Simulation summary

compound, space group, case, experiment, theory, result
Cu2ZrTe3, C2/m, -, -, rev-vdW-DF2, net magnetic moment μ 0.00 μB/atom
BaGa2SiSe6, No. 1, -, -, r2SCAN+rVV10, bulk modulus K 35 GPa
Mg3TeO6, No. 148, -, -, r2SCANh, static dielectric constant ε_0 8.5
Hf3N4, No. 63, -, Hf3N4 (I-43d): band gap = 2.05 eV (soft X-ray absorption and emission spectroscopy), DFT (r2SCAN), calculated band gap 0.28 eV
Rb2W2O7, No. 14, -, -, DFT (r2SCAN), crystallographic density D_x 6.34 g/cc; E_compound − E_competing phases -19 meV per atom; E_coh 5.78 eV per atom
Tl3VO4, Imm2, -, -, DFT (r2SCAN), crystallographic density D_x 7.68 g/cc; E_coh 4.46 eV per atom
TaMo2, No. 139, -, -, DFT (r2SCAN), crystallographic density D_x 12.65 g/cc; E_compound − E_competing phases -9 meV per atom; E_coh 6.56 eV per atom; DOS at E_F 0.37 per eV per atom
Al2CS, No. 164, -, -, optB86b-vdW, net magnetic moment μ 0.00 μB/atom
Mg2TaN3, No. 36, -, -, "strained cells' levels (r2SCAN, without spin-orbit coupling)", valence-band deformation potential 3.2 eV
Pt3ZnB, R-3m, (01-12) surface, -, DFT (r2SCAN), E_surf 1.42 J/m^2
BaAu2GeSe4, I222, -, -, hybrid DFT (HSE06), calculated minimum direct band gap 1.48 eV; calculated band-gap energy (incl. SOC) 1.45 eV; crystallographic density D_x 6.63 g/cc; E_compound − E_competing phases -23 meV per atom
Cu2MgGeTe4, No. 121, -, -, Boltzmann equation in r2SCAN, "Wigner coherence term as a fraction of the total lattice thermal conductivity at 300 K (r2SCAN, Boltzmann transport) 1.32 %; ratio of maximum to minimum directional lattice thermal conductivity at 300 K from the Boltzmann transport equation with the r2SCAN functional 1.24; lowest directional κ_L at 300 K (r2SCAN, phonon BTE) 5.55 W/m-K; average relative linewidth ⟨Γ/ω⟩ at 300 K from the r2SCAN phonon Boltzmann equation 1.36 %; BTE-calculated mean phonon thermal conductivity κ_ph at 300 K using the r²SCAN functional 6.42 W/m-K"
BaAu2Se2, No. 141, -, -, hybrid DFT (HSE06), net magnetic moment μ 0.00 μB/atom
Mn7Fe, Im-3m, "double counting: fixed, bands: r2scan, kelvin: 600, wavelength: 5000", -, "r2SCAN+DMFT at 600 K with a fixed double counting, paramagnetic, from the conductivity under 0.5 eV", DMFT plasma frequency from the optical conductivity below 0.5 eV 4.53 eV
Ruddlesden-Popper Ba2PbO4, -, -, -, r2SCAN0, static dielectric constant ε_0 23.6
RbAuS3, No. 15, -, -, r2SCAN+rVV10, "κ_lat along the a axis at 300 K from the phonon Boltzmann equation in r2SCAN 0.93 W/m-K; κ_lat,b (300 K, BTE, r2SCAN) 0.34 W/m-K; lattice thermal conductivity along the c axis at 300 K (BTE, r2SCAN) 0.60 W/m-K; cutoff MFP giving half of the total lattice thermal conductivity at 300 K by the BTE with the r2SCAN meta-GGA 2.9 nm; directionally averaged lattice thermal conductivity κ_l at 300 K for a monoisotopic composition (Peierls–Boltzmann equation, r2SCAN) 0.58 W/m-K; four-phonon (4ph) share of scattering among the phonons responsible for heat transport at 300 K from the Peierls–Boltzmann equation in r2SCAN 28.8 %"
Mg4HgS5, No. 160, -, -, hybrid DFT (HSE06), calculated minimum direct band gap 2.28 eV
Tl2ZnSnTe4(321) slab, No. 121, -, -, r2SCAN+rVV10, E_surf 0.39 J/m^2
Zr6C5, C2/m, -, -, DFT (r2SCAN), formation energy per atom -0.97 eV per atom
Fe2Ir, Cmcm, (021) surface, -, DFT (r2SCAN), work function Φ 3.96 eV
Ac2Ga2Te(10-11) slab, No. 166, -, -, r2SCAN+D4, E_surf 1.17 J/m^2
Ac2HgO2, No. 139, -, -, DFT (r2SCAN), net magnetic moment μ 0.00 μB/atom
Cu3SiSe4, No. 121, -, -, anisotropic Eliashberg theory in r2SCAN, r2SCAN superconducting critical temperature from the anisotropic Eliashberg equations with any spin–orbit coupling (SOC) correction applied 0.0 K
TiVFe6(110) slab, No. 123, -, -, DFT (r2SCAN), E_surf 2.64 J/m^2